| crystal | space group | system | functional | computed band gap [eV] | experiment |
|---|---|---|---|---|---|
| AgAuLaPd | No. 160 | - | HSE03 | 0.00 | - |
| GaHfTiZn | No. 119 | - | PBEsol | 0.00 | - |
| Hg3SSnTe3 | No. 25 | - | HSE06 | 0.00 | - |
| L12 TiPd3 | Pm-3m | +2% biaxial strain in the (001) plane | HSEsol | 0.00 | - |
| InScSe2 | No. 160 | - | PBEsol | 0.00 | - |
| ordered CdS0.5Se0.5 | No. 115 | - | optB86b-vdW | 0.65 | - |
| MgCd3S4 | P3m1 | - | DD-r2SCANH | 3.20 | - |
| Ta2O5 (tantalum(V) oxide) | No. 59 | under biaxial strain of +4.5% in the (001) plane | DSH | 4.36 | Ta2O5 (phase not stated): band gap 4.0 eV (n-type) |
| AuMg3N | No. 221 | - | HSE06 | 0.00 | - |
| CrSi2 | Fddd | - | LAK | 0.22 | CrSi2 (C40 hexagonal, P6222): band gap 0.35 eV (indirect) |
| Be2Cd3STe4 | Imm2 | - | PBEsol+D3(BJ) | 0.86 | - |
| HfInIrMg | No. 216 | - | HSE06 | 0.00 | - |
| Ca2IrLaSr | No. 123 | - | HSE06 | 0.00 | - |
| Mg3O4V | No. 13 | - | optB88-vdW | 1.28 | - |
| TaGeP | P4/nmm | - | LDA | 0.00 | - |
| ordered CaHf0.5Zr0.5Sb0.5P1.5 | No. 6 | - | HSE06 | 0.00 | - |
| scheelite-type calcium molybdate | - | under biaxial strain of -1% in the (001) plane | optB86b-vdW+U | 3.52 | unstrained CaMoO4 (tetragonal scheelite, I41/a): band gap 3.79 eV (powder, UV-vis diffuse reflectance) |
| Mo9NbW2 | No. 71 | - | r2SCAN+SOC | 0.00 | - |
| AgGa3In2S4Se4 | No. 3 | - | DD-PBE0 | 1.30 | - |
| Sc3Sn | No. 194 | lattice fixed to that of Ti3Sn | PBEsol | 0.00 | - |
| B2In5PSb6 | No. 160 | - | HSE12+SOC | 0.00 | - |
| AgAuInPd | No. 119 | under biaxial strain of -1.2% in the (100) plane | HSE06 | 0.00 | - |
| GeTiN2O | I4mm | - | HSE06 | 1.79 | - |
| O8PbZr3 | No. 121 | - | r2SCAN | 2.67 | - |